Calculated properties

ZnInAlAs2Se (Cm) (temperature: 300, mass of: Al, mass: 69.7) was studied in Boltzmann equation in r2SCAN, with Al's mass set to 69.7, where its r2SCAN Boltzmann-transport lattice thermal conductivity κ_lat at room temperature, averaged over x, y and z, with the mass of one element artificially changed equals 10.81 W/(m·K), its maximum directional κ_L at room temperature from the r2SCAN phonon Boltzmann transport equation with one element's mass modified equals 11.70 W/(m·K), its κ_lat along the lowest-conductivity axis (T = 300 K, BTE, r²SCAN, mass of one atomic species changed) equals 9.32 W/(m·K), its ratio of maximum to minimum directional lattice thermal conductivity at room temperature from the Boltzmann transport equation with r2SCAN and an altered atomic mass for one element equals 1.26, its r2SCAN BTE isotope-pure κ_ph at room temperature, averaged over directions, with one element assigned a different mass equals 10.92 W/(m·K) and its r²SCAN BTE mode-averaged phonon linewidth normalized by frequency at room temperature with mass substitution on one element equals 1.01 %.
In2S3 (Fddd) (temperature: 300, carriers: electrons, doping: 19) was studied in r2SCAN, where its AMSET electron mobility along the second-best axis at room temperature equals 30 cm² V⁻¹ s⁻¹, its relative contribution of polar optical phonons to electron scattering in the pure crystal at room temperature equals 99 %, its polar optical phonon scattering rate of electrons in the pure crystal at room temperature equals 127.7 per ps, its μ_e (n = 10¹⁹ cm⁻³, 300 K, AMSET) equals 18 cm² V⁻¹ s⁻¹, its AMSET n-type conductivity at room temperature for n = 10¹⁹ cm⁻³ equals 30 S/cm and its (S²σ)_max along the best-performing axis (n-type, T = 300 K, AMSET) equals 8.0 μW/(cm K²).
Within linear response in r2SCAN, Ti4NbC3N2 (R-3m) (spin-orbit: if heavy) is found to have a λ of 0.45.
Within Boltzmann equation in PET-MAD, on a structure that the potential relaxed and DFT didn't, AlSiAsO5 (C2/c) (temperature: 300) is found to have a MLIP-BTE ratio of four-phonon to total scattering for heat-conducting modes at room temperature of 14.1 %, a phonon mean free path at 50% cumulative lattice thermal conductivity at room temperature (BTE, machine-learning potential) of 10.6 nm, a phonon thermal conductivity along a at room temperature from the BTE with MLIP force constants of 5.59 W/(m·K), a bb component of the lattice thermal conductivity tensor at room temperature (BTE with MLIP force constants) of 7.56 W/(m·K) and a lattice thermal conductivity along [001] at room temperature obtained by solving the BTE with MLIP force constants of 2.66 W/(m·K).
W3Te2S4 (Fmm2) was studied in DD-r2SCANH with spin-orbit coupling, where its calculated band gap equals 1.21 eV.
Ba2HfNbO6 (Fm-3m) was studied in r2SCAN+rVV10, where its G equals 100 GPa and its modulus of elasticity in tension equals 255 GPa.
Zr7MnCo12ZnInSn6 (F-43m) was studied in r2SCAN (remark: the magnetic order is undecided), where its net spin moment equals 0.00 μB/atom.
Within r2SCAN, YRh3Ga2 (Imma) is found to have an atomic volume of 16.8 Å³ per atom.
Within r2SCAN+rVV10, ScInS2 (R-3m) is found to have a calculated band gap of 0.55 eV.
tantalum(V) oxide (C2/m) (temperature: 300) was studied in r2SCAN, where its lattice contribution to the c-axis thermal conductivity at room temperature from Boltzmann transport theory at the r2SCAN level equals 17.56 W/(m·K). Measurements on Ta2O5 (phase not stated) find a thermal conductivity of 0.12 W/(m K) (cross-plane, 0.5-2.0 um sputtered film on silicon).
Y3Zn2N4 (R-3m) was studied in r2SCAN, where its bulk modulus equals 159 GPa.
Within r2SCAN+D4, C16H20B2N2 (P-1) is found to have a calculated band gap of 1.92 eV.
Within r2SCAN, intrinsic part, bands filled at 300 K, Ti7Ta3C8 (Pm) is found to have a r2SCAN SHC of -542 ħ/e S/cm and an unconventional spin Hall conductivity (r²SCAN, spin polarisation along the spin flow) of 234 ħ/e S/cm.
CaGeN2 (Pna21) was studied in r2SCAN, where its calculated band gap equals 3.46 eV.
Within full matrix elements in PBEsol, on HSE06's bands, LiAlSi2C3 (Cmc21) (carriers: holes) is found to have a hole mobility calculated with full matrix elements of 270 cm² V⁻¹ s⁻¹.
Within rev-vdW-DF2, pyrite copper ditelluride is found to have an atomic volume of 24.1 Å³ per atom.
a (11-21)-oriented AlGe2Si2As surface (P3m1) was studied in r2SCAN (remark: may be polar), where its γ_surf equals 1.22 J m-2.
The (112) surface of SiTe2 (I-42d) was studied in r2SCAN+rVV10, where its γ_surf equals 0.53 J m-2.
AlV4Se8 (F-43m) was studied in r2SCAN, where its mass per unit volume equals 5.19 g/cm³ and its cohesive energy equals 4.26 eV atom⁻¹.
Within Meep, on r2SCAN+rVV10 with the gap of HSE06, Li2In2TeS3 (C2) is found to have a WGP extinction ratio at 193 nm of 31.4 dB and a wire-grid polarizer transmittance at 193 nm of 26 %.
Within r2SCAN, chromium tetraboride (Immm) is found to have a bulk modulus of 287 GPa. Experimentally, CrB4 (Pnnm) has a bulk modulus of 230 GPa (powder, high-pressure X-ray diffraction).
Within r2SCAN, LaSbO (P21/m) is found to have an atomic volume of 23.8 Å³ per atom.
Within r2SCAN, Nb2MoSe (P4mm) is found to have an atomic volume of 18.6 Å³ per atom.
Within r2SCAN+rVV10, GaAlSi2As2 (P3m1) is found to have an atomic volume of 21.8 Å³ per atom.